Computed values

Experimentally, KBe2BO3F2 (R-3c) has a bulk modulus of 31 GPa (synchrotron powder XRD to 10.2 GPa). Within r²SCAN, KBe2BO3F2 in R-3c is found to have a compression modulus of 54 GPa.
Within r²SCAN, Pd4RhMg5 in P4/mmm is found to have a compression modulus of 109 GPa.
Within r²SCAN, AlY4N3 in P63/mmc is found to have a compression modulus of 120 GPa.
Within r²SCAN, AlTa4GeC2 in P-6m2 is found to have a compression modulus of 211 GPa.
Experiment gives Sb2Te3 (R-3m) a bulk modulus of 40 GPa (equation of state with B' = 4.0). rhombohedral Sb2Te3 was studied in r2SCAN+rVV10, where its compression modulus equals 31 GPa.
AlNbAu2 in P4/mmm was studied in r²SCAN, where its compression modulus equals 170 GPa.
Within r²SCAN, IrFeSc in Imma is found to have a compression modulus of 171 GPa.
CoLa2O5 in P1 was studied in r2SCAN+U, where its compression modulus equals 92 GPa.
La2Fe5B4 in Fmmm was studied in r²SCAN, where its compression modulus equals 141 GPa.
Ga2Rh2Mg in P4/mbm was studied in r²SCAN, where its compression modulus equals 155 GPa.
Within r2SCAN+rVV10, C12H10F3N3O in P-1 is found to have a compression modulus of 12 GPa.
CrZr4 in I4/m was studied in r²SCAN, where its compression modulus equals 85 GPa.
Within r2SCAN+rVV10, C8H2Cu2N12O in C2/c is found to have a compression modulus of 26 GPa.
Within r²SCAN, Co3MgB2 in P6422 is found to have a compression modulus of 198 GPa.
Within r²SCAN, Ir5Ti2Si in Pbam is found to have a compression modulus of 295 GPa.
CdNa2Ge2S6 in Cc was studied in r²SCAN, where its compression modulus equals 26 GPa.
Within r2SCAN+rVV10, SnCa3Se4 in Cmmm is found to have a compression modulus of 54 GPa.
Within r2SCAN+U, Fe3(PO4)2·4H2O in P21/c is found to have a compression modulus of 72 GPa.
C4H14CaN2O7 in P-1 was studied in r2SCAN+rVV10, where its compression modulus equals 17 GPa.
C8H8Br2CoN4 in I4122 was studied in r2SCAN+rVV10, where its compression modulus equals 22 GPa.
Within r²SCAN, Sc2Se3 in P-31c is found to have a compression modulus of 54 GPa.
Within r²SCAN, NbAsTe in Immm is found to have a compression modulus of 96 GPa.
Within r²SCAN, Ga2La8Ge in C2/m is found to have a compression modulus of 39 GPa.
Al8Mn4Th in I4/mmm was studied in r²SCAN, where its compression modulus equals 95 GPa.
Within r²SCAN, CrPd6Au in P4/mmm is found to have a compression modulus of 173 GPa.
Y3AuAl3Sn2 in P-62m was studied in r²SCAN, where its compression modulus equals 79 GPa.
Au4Hf in Pnma was studied in r²SCAN, where its compression modulus equals 163 GPa.
CoNi4O8 in C2/m was studied in r2SCAN+U, where its compression modulus equals 133 GPa.
MgSc2Ge2 in P4/mbm was studied in r²SCAN, where its compression modulus equals 86 GPa.
Within r²SCAN, Al12CoCr in Amm2 is found to have a compression modulus of 108 GPa.
TiAg2BaSe3S in P1 was studied in r2SCAN+rVV10, where its compression modulus equals 40 GPa.
Within r²SCAN, La4PdSn8 in Pmm2 is found to have a compression modulus of 58 GPa.